Calculated properties

Formula & Symmetry & System & expt. & Method & Remark & Result \\
\hline
In2Al3GaN6 & #8 & - & - & DFT (PBE) & doubtful & harmonic average of the effective mass of holes over crystal directions 0.535 m₀ \\
β-HgS & #216 & (110) surface, film thickness 12.5 Å & HgS (phase not stated): ionisation energy 5.9 eV (photoelectric threshold) & r2SCAN meta-GGA & - & IP 5.76 eV \\
ordered Sn0.5Ge0.5Se & #26 & 2D form, 1-layer-thick film & - & HSE06@PBE & doubtful & CBM depth below vacuum 3.07 eV \\
FeCoPd2 & #47 & - & - & r2SCAN meta-GGA & - & magnetic moment per atom 1.49 μ_B/atom \\
scheelite-type CaMoO4 & I41/a & (001) surface, 8.5 Å film & bulk CaMoO4 (tetragonal scheelite, I41/a): band gap 4.5 eV (single crystal, optical absorption) & DFT (PBE) & - & computed minimum direct energy gap 3.258 eV \\
Nb2CrB2 & #127 & neutral vacancy on the chromium sublattice, simulation box of 30 atoms & - & DFT (PBE) & - & average DOS within approximately ±0.4 eV of the Fermi level 0.375 states/eV per atom \\
TiTa2Al9 & #69 & - & - & DFT (PBE) & - & volume 15.9 A^3/atom \\
ordered MnP0.5As0.5 & #26 & (010) surface, film thickness 5.9 Å & - & DFT (PBEsol) & - & magnetic moment per atom 1.04 μ_B/atom \\
LaSc2GaO6 & #146 & - & - & PBE0 & - & computed energy band gap 7.02 eV \\
rock-salt AgCl & Fm-3m & - & band gap 3.2 eV (indirect) & HSE06 hybrid DFT & - & computed energy band gap 2.44 eV \\
WSTe & #8 & 2D form, layer count 2 & - & r²SCAN+D3(BJ)-ATM & doubtful & CBM depth below vacuum 4.26 eV \\
Cd6S5Se & #164 & arsenic substituting for sulfur (site 2 of 3), 1 out of 15 & - & DFT (PBEsol) & - & substitution energy 1.96 eV \\
MgScZr6Si8 & #5 & - & - & rVV10 & - & average DOS within approximately ±0.4 eV of the Fermi level 0.420 states/eV per atom \\
Zn3Si2GeN6 & #157 & aluminum substituting for silicon, 1 out of 6 & - & r2SCAN meta-GGA & - & substitution energy -0.72 eV \\
CdZnSnGeO6 & #146 & - & - & SCAN & doubtful: it includes the strain energy of another functional's geometry & ΔE_mix vs. R3 CdZnSn2O6 and R3 CdZnGe2O6 15.27 meV per atom \\
Cd2Hg3Se2Te3 & #44 & (100) surface, film thickness 6.8 Å & - & DFT (PBEsol) & - & surface formation energy 0.24 J/m² \\
In5AlN6 & P31m & (10-10) surface, 15.6 Å film & - & PW91 & - & IP 5.38 eV \\
Re2AlB2 & #65 & (110) surface, film thickness 11.7 Å & - & DFT-LDA & - & electron work function 5.13 eV \\
ordered Mg0.75Zn0.25O & #12 & (010) surface, film thickness 6.0 Å & - & RPBE & doubtful: it includes the strain energy of another functional's geometry & surface formation energy 1.68 J/m² \\
HfTiGe2Si2 & #22 & - & - & PET-MAD-S 1.6 (machine-learned potential) & - & volume 15.9 A^3/atom \\
Si2N2O & Cmc21 & Cl substituting for O, 1 in 6 & - & DFT (PBEsol) & - & lattice parameter a 9.265 Å; b lattice parameter 5.524 Å; length of lattice vector c 4.864 Å; mean dopant–neighbour distance over the 2 closest atoms 2.213 Å; relative change in volume per atom 3.697 % \\
TaWN2 & P-6m2 & - & - & DFT (PBEsol) & - & lattice parameter a 2.886 Å; length of lattice vector c 5.747 Å \\
ordered ZnSe0.5Te0.5 & #115 & phosphorus substituting for tellurium, 1 out of 8 & - & DFT (PBEsol) & - & lattice parameter a 4.112 Å; length of lattice vector c 5.796 Å; mean dopant–neighbour distance over the 4 closest atoms 2.296 Å; relative change in volume per atom -2.483 % \\
Zr5AgSb3 & #193 & hafnium substituting for zirconium (14-fold site), with 5% hafnium & - & DFT (PBE) & - & average DOS within approximately ±0.4 eV of the Fermi level 0.654 states/eV per atom \\
ZnI2O6 & #143 & 2D form, 1-layer-thick film & - & PBE+D3 & doubtful: it includes the strain energy of another functional's geometry & heat of formation -0.20 eV/atom \\
MgGeN2 & #156 & (11-20) surface, film thickness 9.6 Å & MgGeN2 (Pna21): band gap 4.28 eV (film, optical transmittance) & HSE06@PBE & - & computed energy band gap 2.07 eV \\
fluorite-type CoSi2 & - & (111) surface, film thickness 15.3 Å & - & PET-OMat-S (machine-learned potential) & - & surface formation energy 1.28 J/m² \\
CsPbCl3 & #62 & - & CsPbCl3 (Pm-3m): volume 35.22 Å³/atom (diffraction) & PET-OMAD-S+D3(BJ) (machine-learned potential) & - & volume 30.6 A^3/atom \\
LiMnAsO4 & #82 & - & - & DFT (PBE) & doubtful & harmonic average of the effective mass of holes over crystal directions 8.751 m₀ \\
Nb2WCN2 & P3m1 & S substituting for N (next to 6 Nb), 1 in 8 & - & DFT (PBEsol) & - & average DOS within approximately ±0.4 eV of the Fermi level 0.148 states/eV per atom \\
LiMg7 & #187 & - & - & DFT (PBE) & - & average DOS within approximately ±0.4 eV of the Fermi level 0.377 states/eV per atom \\
Ga3AlN3P & #8 & - & - & DFT (PBEsol) & - & volume 13.1 A^3/atom \\